| Formula | Symmetry | System | Method | Remark | V/N [Å³/atom] | expt. |
|---|---|---|---|---|---|---|
| Mn1 Os1 Sc1 V1 | F-43m | - | PBE+rVV10L | doubtful | 14.4 | - |
| Co3 Fe2 Pt3 | Cmmm | at 20 GPa | PBE | - | 12.2 | - |
| Ag3 Cu3 Sn2 | Pmm2 | - | PBE | - | 17.2 | - |
| Cd1 Se2 Zn1 | P3m1 | - | PBEsol | - | 25.2 | - |
| O5 Sc2 Zn2 | P63/mmc | - | PBE | - | 12.6 | - |
| F9 Ni1 Rb1 Zn3 | P-6c2 | - | PBE+U | - | 18.4 | - |
| Mo1 Nb1 Se2 Te2 | P3m1 | - | r2SCAN+rVV10 | - | 24.2 | - |
| C1 Fe4 Sn1 Ti2 | P4/mmm | -1.2% biaxial strain in the (100) plane | r2SCAN | - | 11.5 | - |
| B4 N1 P3 | P-43m | - | LDA | - | 9.8 | - |
| K2LiLuCl6 | R-3m | - | WC | - | 26.4 | - |
| Hf4ZrN5 | R-3m | +1% biaxial strain in the (010) plane | PBEsol | - | 11.6 | - |
| CuO2 | Fd-3m | - | MACE-MPA-0 (machine-learned potential) | - | 11.6 | CuO2 (Fmmm): volume 18.93 Å³/atom (diffraction) |
| Cs2Tl2Br3Cl3 | Fmm2 | -0.8% uniaxial strain along [010] | PBEsol | - | 35.8 | - |
| O2 Ru1 | P42/mnm | +2.4% biaxial strain in the (001) plane | PBEsol | - | 10.6 | unstrained O2 Ru1 (P42/mnm): volume 10.46 Å³/atom (diffraction) |
| As1 Hf1 I1 | P3m1 | - | PBE+D3(BJ) | - | 27.3 | - |
| As1 Au2 P1 Pb1 | Amm2 | - | PBEsol | - | 22.4 | - |
| O8 Si3 Sn1 | C2/m | +1% biaxial strain in the (100) plane | PBE | - | 9.2 | - |
| O2 Ti1 | P3221 | - | PET-MAD-S 1.6 (machine-learned potential) | - | 19.7 | O2 Ti1 (P42/mnm): volume 10.39 Å³/atom (diffraction) |
| marcasite-type OsP2 | Pnnm | -2% uniaxial strain along [100] | MACE-MPA-0 (machine-learned potential) | - | 14.7 | unstrained OsP2 (Pnnm): volume 14.45 Å³/atom (120 K, diffraction) |
| Se1 Te1 W1 | P63mc | - | PBE+D3(BJ) | - | 21.9 | - |
| Cd1 Te2 Zn1 | P3m1 | - | CHGNet 0.3.0+D3(BJ) (machine-learned potential) | - | 31.1 | - |
| Bi1 Hf2 Na1 O6 | I-42m | - | MACE-MPA-0 (machine-learned potential) | - | 13.5 | - |
| CoNi2 | P-3m1 | - | PET-OMat-S (machine-learned potential) | - | 10.8 | - |
| B1 CdTe | - | - | LDA | - | 26.3 | CdTe (F-43m): volume 34.01 Å³/atom (diffraction) |